1. trigonal ScAl4BN6 (P3m1, no. 156): SevenNet-0 (machine-learned potential) V/N 10.4 Å³ per atom
2. β-AuCd, +1% (110) biaxial strain: LDA V/N 17.9 Å³ per atom; vs experiment: unstrained AuCd (Pm-3m): volume = 18.30 Å³/atom (diffraction)
3. tetragonal MnRh2Cu2 (P4/mmm, no. 123): PBE V/N 13.2 Å³ per atom
4. hexagonal Tb3GeCoSe7 (P63, no. 173): PBE V/N 23.5 Å³ per atom
5. Sr2TiSnO6 (P4/mmm): r2SCAN V/N 12.7 Å³ per atom
6. B2 PdIn: r2SCAN V/N 17.5 Å³ per atom
7. RbNaMnO2 (Cccm): PBE+U V/N 17.2 Å³ per atom
8. orthorhombic La2YAlO6 (Amm2, no. 38): revPBE V/N 14.8 Å³ per atom